{"compound": "Ge5Si(010)", "space_group": "P21/m", "system": "H-capped slab of thickness 6.0 Å", "method": "r2SCAN meta-GGA", "ionization energy [eV]": 4.74}
{"compound": "BaSO4", "space_group": "Pnma", "system": "(100) surface, 13.3 Å film", "method": "HSE06 hybrid DFT", "ionization energy [eV]": 6.29}
{"compound": "RbAgS3", "system": "(001) film, about 10 Å thick (on the ordered crystal's own axes), with O for the outermost S", "method": "DFT (PBEsol)", "ionization energy [eV]": 4.07}
{"compound": "AlTlPo2(101)", "space_group": "I4/mcm", "system": "10.7 Å thick film", "method": "SCAN+rVV10", "ionization energy [eV]": 4.98}
{"compound": "BiGaCsH(11-20)", "space_group": "P3m1", "system": "13.6 Å thick film", "method": "AM05", "ionization energy [eV]": 3.29}
{"compound": "zirconium disulphide (ZrS2)", "space_group": "R-3m", "system": "2D sheet, 1-layer slab", "method": "HSE06+D3", "ionization energy [eV]": 7.08, "expt.": "ZrS2 (P-3m1): ionisation energy = 6.9 eV (single crystal, (001) face, photoemission threshold)"}
{"compound": "Mg2HgZn2Se5", "space_group": "R3m", "system": "(11-20) surface, 4.1 Å film", "method": "r2SCAN meta-GGA", "ionization energy [eV]": 6.06}
{"compound": "SnPb4S3Se2(010)", "space_group": "Imm2", "system": "11.9 Å thick film", "method": "HSE06 hybrid DFT", "ionization energy [eV]": 4.60}
{"compound": "Cd4BeTe5(100)", "space_group": "Imm2", "system": "6.7 Å thick film", "method": "DFT (PBEsol)", "ionization energy [eV]": 5.32}
{"compound": "Ta2NiGe", "space_group": "P21/m", "system": "(010) surface, 5.4 Å film", "method": "r2SCAN+rVV10", "ionization energy [eV]": 4.35}
{"compound": "beta-zinc molybdenum oxide(110)", "system": "7.2 Å thick film", "method": "HSE06 hybrid DFT", "ionization energy [eV]": 9.04}
{"compound": "MoGaO4F(100)", "space_group": "P4/nmm", "system": "13.6 Å thick film", "method": "r2SCAN meta-GGA", "ionization energy [eV]": 8.41}
{"compound": "V2BaF6(11-20)", "space_group": "P-31m", "system": "11.0 Å thick film", "method": "r2SCAN meta-GGA", "remark": "not the ground state", "ionization energy [eV]": 3.25}
{"compound": "CaSrNI(11-20)", "space_group": "R-3m", "system": "7.7 Å thick film", "method": "HISS", "ionization energy [eV]": 4.17}
{"compound": "IrRb4O4(100)", "space_group": "I4/m", "system": "8.2 Å thick film", "method": "HISS", "remark": "not the ground state", "ionization energy [eV]": 2.86}
{"compound": "AlGaP2(001)", "space_group": "P21/m", "system": "12.9 Å thick film", "method": "r2SCAN meta-GGA", "ionization energy [eV]": 5.21}